First-principles data

When BaCd4Al12Se9S12 in Fmm2 is calculated with r²SCAN, the shear modulus is 19 GPa and the Young's modulus is 48 GPa.
We ran DD-RSH-CAM with spin-orbit coupling on BeSiAs$_2$ in Pna2$_1$ and found that its theoretical band gap is 1.4 eV.
We ran HSEsol on CdZnSn$_2$O$_6$ in P$\bar{1}$ and found that its theoretical least direct gap is 3.20 eV, its theoretical band gap with spin-orbit coupling is 3.11 eV, its density is 6.93 g/cm³ and its energy above competing phases is 28 meV/atom.
We ran r²SCAN on RbKCu$_2$Te$_2$ in P$\bar{3}$m1 and found that its magnetic moment is 0.0 μB per atom.
We ran r²SCAN on the W$_2$Mo$_2$C$_3$(111) surface in Pmn2$_1$ and found that its surface energy is 3.0 J/m².
Measurements on Na2MoO4 (cubic, H1_1 type, Fd-3m) find a density of 3.6 g/cm³. We ran r²SCAN on sodium molybdate in Pnma and found that its density is 3.21 g/cm³, its energy above competing phases is 31 meV/atom and its cohesive energy is 4.94 eV/atom.
When cadmium hydroxyfluoride in P2$_1$2$_1$2$_1$ is calculated with r²SCAN+rVV10, the density-of-states mass of the electrons is 0.38 mₑ, the density-of-states mass of the holes is 10.07 mₑ, the electrons' least distance to the next band, among the states near their edge is 3.93 eV, the electron mass in the lightest direction is 0.36 mₑ, the electron mass in the heaviest direction is 0.41 mₑ and the distance from the electrons' edge to the other spin's is 0.00 eV.
As measured, CdSb2O6 (P-31m) has a band gap of 3.48 eV (powder, diffuse reflectance). When CdSb$_2$O$_6$ in P321 is calculated with an optimally tuned hybrid with spin-orbit coupling, the theoretical band gap is 3.7 eV.
When Ag8Au2Te5Br30 in P-1 is calculated with r²SCAN, the magnetic moment is 0.0 μB per atom.
When Hf$_2$O$_3$Te in Pcca is calculated with HSE06, the theoretical least direct gap is 1.95 eV.
We ran r²SCAN+rVV10 on cation-ordered orthorhombic zinc titanium nitride and found that its theoretical least direct gap is 3.05 eV.
When Nb3Bi in P4/nmm is calculated with r²SCAN, the shear modulus is 23 GPa and the Young's modulus is 62 GPa.